| formula | space group | case | experiment | method | remark | result |
|---|---|---|---|---|---|---|
| SrAu2ThO4 | C2/m, No. 12 | - | - | HSE06 hybrid DFT | - | volume 19 A^3/atom |
| Li4CrN3 | C2/m | - | - | HSE06 hybrid DFT | - | computed min. direct gap 2.39 eV |
| NiOsTaTe2 | P2_1, No. 4 | - | - | r2SCAN+rVV10 | - | ΔHf -0.3 eV/atom |
| elpasolite-type Rb2NaAlF6 | - | - | - | r2SCAN+rVV10 | - | computed band gap 8.2 eV |
| Sm2MnN3 | Immm, No. 71 | - | - | DFT (PBE) | 4f moments left out | largest local moment 2.14 μB; saturation magnetisation μ_0M_s 0.00 T; magnitude of the spin polarization at the Fermi level 0.0 %; magnetic energy difference ΔE = E_other − EFM (lowest-energy other order) -71 meV per magnetic atom |
| Au2In3Sb | I-42d, No. 122 | - | - | r2SCAN meta-GGA | - | mass per unit volume 9.38 g/cc; E_hull (compound itself excluded from the hull) 255 meV per atom; cohesive energy 2.77 eV/atom; DOS(EF) 0.37 per eV per atom |
| TmScTeS2 | Imm2, No. 44 | - | - | HSE06 hybrid DFT | 4f levels left out | computed band gap 2.0 eV |
| TiCuAl | Amm2, No. 38 | - | - | r2SCAN meta-GGA | - | mass per unit volume 5.28 g/cc; E_hull (compound itself excluded from the hull) 46 meV per atom; cohesive energy 4.40 eV/atom; DOS(EF) 0.38 per eV per atom |
| K4ScCr2F12 | Fdd2 | transition: Néel | - | r2SCAN+U fit to orders, Monte Carlo | - | Néel temperature TN from a fit to the energies of magnetic orderings 58 K |
| ordered Hf0.5Zr0.5O2 | Cmmm, No. 65 | - | - | r2SCAN meta-GGA | - | mass per unit volume 7.26 g/cc; cohesive energy 7.62 eV/atom |
| CoF3 | Ccce, No. 68 | - | CoF3 (hexagonal, R-3c): density 3.88 g/cm³ | r2SCAN+U | - | mass per unit volume 3.83 g/cc; E_hull (compound itself excluded from the hull) 5 meV per atom |
| NaAs | P2_12_12_1, No. 19 | - | - | r2SCAN+rVV10 | - | volume 24 A^3/atom |
| LaRh3 | R-3m | - | - | DFT (PBE) | - | ΔHf -0.5 eV/atom |
| Zn2GeSe4 | Fd-3m, No. 227 | - | - | r2SCAN meta-GGA | - | ΔHf -0.4 eV/atom |
| VZn | Pm-3m, No. 221 | - | - | DFT (PBE) | - | volume 14 A^3/atom |
| HgPd2Se3 | P-3m1, No. 164 | - | - | r2SCAN+rVV10 | - | mass per unit volume 8.71 g/cc; E_hull (compound itself excluded from the hull) -27 meV per atom; cohesive energy 3.33 eV/atom; DOS(EF) 0.14 per eV per atom |
| ScVBO4 | Pnma, No. 62 | - | - | HSE06 hybrid DFT | - | net magnetic moment μ 0.0 μB/atom |
| KAgAuP3 | Cc, No. 9 | - | - | r2SCAN+rVV10 | - | volume 21 A^3/atom |
| CrCl2·2H2O | C2/m | - | - | r2SCAN+rVV10 | - | volume 12 A^3/atom |
| NaSnN | P6_3mc, No. 186 | - | volume 17.44 Å³/atom (220 K, diffraction) | r2SCAN+rVV10 | - | volume 17 A^3/atom |
| K2MgGeS4 | I-42m, No. 121 | - | - | G0W0 from r2SCAN, before the exciton | - | computed QP gap Eg (G₀W₀, no e–h interaction) 4.92 eV |
| Nd3O3(BO3) | Cmc2_1, No. 36 | - | - | DFT (PBE) | 4f moments left out | net magnetic moment μ 0.0 μB/atom |
| V5O12 | Imm2, No. 44 | - | - | r2SCAN meta-GGA | - | ΔHf -2.3 eV/atom |
| LiBiF6 | R-3, No. 148 | - | - | r2SCAN+rVV10 | - | rigidity modulus 22 GPa; tensile modulus 53 GPa |